Compound	Space group	System	measured	Method	Remark	Result
cubic BaF₂(111) surface	Fm3̄m, no. 225	t_film = 3.6 Å	surface energy = 0.28 J/m² ((111) face, extrapolated to 0 K, cleavage or contact angle)	WC	-	γ_surf 0.41 J m-2
TiSi₂	-	film with its surfaces parallel to the (001) planes, thickness t ≈ 7 Å	-	PBE+rVV10L	-	DOS within ~0.2 eV of EF 0.453 states/eV per atom
Li2TaNbO6	R3	-	-	DFT-LDA	doubtful: it includes the strain energy of another functional's geometry	formation energy -2.92 eV per atom
Al₆As₅P	P31m, no. 157	-	-	PET-OMat-S (machine-learned potential)	-	bulk modulus B0 67 GPa
Ta₃N₅	Cmcm, no. 63	-	a = 3.893, b = 10.264, c = 10.264 Å (diffraction, on the paper's own axes), density = 9.85 g/cm³	DFT (PBEsol)	-	lattice constant a 3.881 Å; b-axis lattice constant 10.21 Å; unit cell dimension c 10.23 Å; mass density 10.03 g/cm3; average nearest-neighbor distance ⟨dNN⟩ 1.995 Å; smallest interatomic separation 1.950 Å
ordered Si₀.₅Ge₀.₂Sn₀.₃	Cm, no. 8	Sb on the Si site (Sb_Si) (site 5 of 5), x_Sb = 20%	-	DFT (PBEsol)	-	lattice constant a 21.54 Å; b-axis lattice constant 4.291 Å; unit cell dimension c 5.835 Å; doped-site bond distance d_avg, averaged over the 4 nearest neighbours 2.671 Å; change in average atomic volume 7.568 %
HfSnO4	P21/c	(001) surface, 5.4 Å film	-	DFT (PBEsol)	-	E_vac − E_CBM 4.60 eV
altaite (PbTe)	-	-	volume = 33.60 Å³/atom (diffraction)	rev-vdW-DF2	-	V/N 36.0 Å³/atom
Mg₂ZnO₃	Immm, no. 71	As on the O site (As_O) (site 1 of 2), x_As = 6.67%	-	DFT (PBE)	-	lattice constant a 3.189 Å; b-axis lattice constant 4.279 Å; unit cell dimension c 9.331 Å; doped-site bond distance d_avg, averaged over the 6 nearest neighbours 2.407 Å; change in average atomic volume 8.269 %
Ni₃Al₄	C2/m, no. 12	-	-	vdW-DF-cx	doubtful: it includes the strain energy of another functional's geometry	formation energy -0.37 eV per atom
BAs	P6₃/mmc, no. 194	nanosheet, 1L	-	DFT-LDA	-	formation energy 0.49 eV per atom
ZrGeO4	I41/a	(001) surface, 7.9 Å film	-	DFT (PBEsol)	-	average nearest-neighbor distance ⟨dNN⟩ 1.835 Å; z_max − z_min of the slab's atomic positions 7.048 Å; smallest interatomic separation 1.781 Å